Calculated properties

Formula & Symmetry & Case & Method & Remark & Result & experiment \\
\hline
GaMgO4Sc & R3m & +3% biaxial strain in the (0001) plane & r2SCAN meta-GGA & - & hole mass (harmonic mean over directions) 1.390 m_e; energy relative to the unstrained cell 17.12 meV/atom; mean in-plane stress, positive in tension 7.952 GPa & - \\
YNbO4 & P-4m2 & - & SevenNet-l3i5 (machine-learned potential) & - & formation energy -2.8 eV per atom & - \\
cubic antiperovskite CFe3Zn & - & - & DFT (PBEsol) & - & net magnetic moment 0.8 μB per atom & - \\
Al10RuTi5 & P4mm & - & r2SCAN meta-GGA & - & density of states within about 0.4 eV of the Fermi level 0.487 states/eV per atom & - \\
triiron aluminide & Fm-3m & - & DFT-LDA & doubtful: it includes the strain energy of another functional's geometry & formation energy -0.2 eV per atom & formation enthalpy -78 kJ/mol (assessed experimental data) \\
BIn5N6 & P3m1 & - & HSEsol & - & theoretical band gap 0.7 eV & - \\
wurtzite gallium(III) arsenide & - & +1.2% uniaxial strain along [11-20] & PET-OMAD-S (machine-learned potential) & without LO-TO splitting & highest zone-center phonon frequency 253 cm⁻¹ & GaAs (P63mc): highest zone-centre phonon 267 cm⁻¹ (nanostructure, Raman scattering at room temperature) \\
FeInO3 & P63/mmc & +3.6% shear strain between [0001] and [11-20] & SCAN & - & net magnetic moment 1.0 μB per atom & - \\
AlBN2 & R3m & - & GW (G₀W₀@PBE) & - & theoretical smallest direct gap 5.570 eV & - \\
HfSn2GeO8 & Pmmm & - & r2SCAN meta-GGA & - & mean electron effective mass 0.28 electron masses & - \\
GeTiW & P-62m & - & DFT (PBEsol) & - & bulk modulus 198 GPa & - \\
MoS4W & - & isolated sheet, +1.5% biaxial strain in its plane & HSE06@PBE & - & theoretical smallest direct gap 2.232 eV & - \\
Cd2SSe & P4/mmm & - & DFT (PBEsol) & - & formation energy -0.5 eV per atom & - \\
BiSbSeTe2 & - & isolated sheet, -3% uniaxial strain along a shortest lattice vector & HSE06@PBE & - & electron affinity 4.0 eV & - \\
Pb3STe2 & I4/mmm & +1.6% biaxial strain in the (001) plane, other dimensions held & r2SCAN meta-GGA & - & theoretical smallest direct gap 0.699 eV & - \\
InO3Sc & R3c & -4.5% biaxial strain in the (0001) plane & PET-OMAD-S (machine-learned potential) & without LO-TO splitting & highest zone-center phonon frequency 669 cm⁻¹ & - \\